Computed values

Within r2SCAN, NaRuF6 (R-3) (-0.5% biaxial strain in the (0001) plane) is found to have a volume of 14.4 Å³/atom.
Within r2SCAN, Zn3GeN (Pm-3m) is found to have a density of states within about 0.2 eV of the Fermi level of 0.422 states/eV per atom.
Within LDA, PtAl (P3m1) (remark: doubtful: it includes the strain energy of another functional's geometry) is found to have an energy of formation of -0.57 eV/atom. As measured, PtAl (P213) has a formation enthalpy of -199.9 kJ/mol (quoted from the de Boer and Pretorius compilations).
Y3PtZn2 (P-3m1) was studied in PBEsol, where its phonon-limited resistivity at 300 K equals 46.3 μΩ cm.
Within MACE-MPA-0 (machine-learned potential), La3SbBi2 (P-3m1) is found to have an energy of formation of -1.14 eV/atom.
Within HSE06, TiRh2 (Cmmm) (+1% biaxial strain in the (001) plane, other dimensions held) is found to have a calculated band gap of 0.00 eV.
Within optB88-vdW, Rb2InGaH4 (Amm2) (remark: doubtful) is found to have a hole mass (harmonic mean over directions) of 0.253 m_e.
Ca3BPO3 (P6_3/mmc) was studied in r2SCAN, where its volume equals 16.4 Å³/atom.
Within PET-OMAD-S (machine-learned potential), ordered In0.625Ga0.375N (Cm) is found to have a volume of 13.9 Å³/atom.
Ca2Zn2SiGe (C2/m) was studied in vdW-DF3-opt1, where its density of states within about 0.4 eV of the Fermi level equals 0.277 states/eV per atom.
Y4C2SbP (P-6m2) was studied in PBEsol, where its volume equals 20.3 Å³/atom.
CaLaLuZn (I4/mmm) was studied in PBEsol, where its volume equals 29.2 Å³/atom.
C49 ZrSi2 (-3% biaxial strain in the (001) plane) was studied in PBEsol, where its volume equals 15.6 Å³/atom. As measured, unstrained ZrSi2 (Cmcm) has a volume of 16.79 Å³/atom (diffraction).
t-Se (+3% uniaxial strain along [0001]) was studied in r2SCANh, where its calculated smallest direct gap equals 1.353 eV. When unstrained Se (P3221) is measured, the smallest direct gap is 1.95 eV (at an unstated temperature).
ordered Rb0.5Li2.5Bi (P3m1) was studied in PET-OMat-S+D3(BJ) (machine-learned potential) (remark: without LO-TO splitting), where its top optical phonon equals 440 cm-1.
Within r2SCAN, B7P2N3Sb2 (R3m) is found to have a calculated band gap of 0.00 eV.